crystal  space group  case  experiment  functional  remark  calculated electronic band gap [eV]
KAuBr2  P-3m1  -  -  GW (G₀W₀@PBE)  -  2.16
Sc4InBAs6  P3m1  -  -  DFT-PBE  -  0.19
YNb  Cm  -  -  DFT-PBE  -  0.00
WMoS2Se2  P-6m2  -0.5% biaxial strain in the (0001) plane  WMoS2Se2 (alloy, P63/mmc): optical gap 1.74 eV (nanostructure, UV-Vis absorbance)  PBEsol+D3(BJ)-ATM  -  0.66
Ag2GaAlS4  Fmm2  -  -  HSEsol  -  1.94
Ge2AsF  Pmn2_1  -  -  rev-vdW-DF2  -  0.63
Mo2S3Se  P3m1  -  Mo2S3Se (alloy, P63/mmc): optical gap 1.79 eV (1 layer, photoluminescence)  DFT-PBE  -  0.68
GaInSb2  Ima2  -  Ga0.5In0.5Sb (alloy, F-43m): band gap 0.43 eV  PBE+D3  -  0.00
fcc nickel  -  -  band gap 0 eV (a metal, no gap)  AM05  -  0.00
WMo3S4Se4  Pm  -3% equibiaxial strain in (001), other strain components zero  -  HSE06@PBE  -  1.22
K2TaNbO6  Pm  -  KTa0.5Nb0.5O3 (alloy): band gap 3.6 eV  PBE0@PBE  -  4.45
Al4P3Bi  Amm2  -  -  B3LYP  -  1.06
Ga2NP  P-6m2  -  -  HSEsol  -  0.00
Pb4SSeTe2  R3m  biaxially strained by +3% in the (0001) plane  -  DFT-HSE06  doubtful: the step to a band edge, which was taken from another method's bands, may not hold here  0.56
Bi2Sb2S3Te3  Cm  biaxially strained by +1% in the (010) plane  -  DFT (LDA)  -  0.44
tausonite (strontium titanium trioxide)  -  -4.5% equibiaxial strain in (001), other strain components zero  unstrained SrTiO3 (Pm-3m): band gap 3.2 eV (powder, photoelectrochemical photocurrent spectrum)  DFT-PBE  -  1.86
SrCaZr2O6  Cmmm  on the lattice of BaCaZr2O6  -  DFT-PBE  -  3.20
ZrTi2O6  C2  +1.5% biaxial strain in the (100) plane  -  DFT-HSE06  -  5.31
Nb2Mo2O11  R-3m  -  -  LDA+U  -  2.02
InAlO3  C2/m  keeping the InGaO3 lattice  -  DFT (LDA)  -  1.78
VBN2  P-6m2  -  -  DFT-r2SCAN  not the ground state  0.00
WSe3 (tungsten triselenide)  P4/mbm  biaxially strained by -1.5% in the (001) plane  -  PBE+D3(BJ)  doubtful: the gap is so narrow that the bands may be crossed or inverted  0.03
HfZrNb3CN4  Imm2  biaxially strained by -3% in the (001) plane  -  DFT-PBE  -  0.00
ordered Ba0.5Sr0.5O  R-3m  atomic ordering with P2/m symmetry  -  B3LYP  -  4.28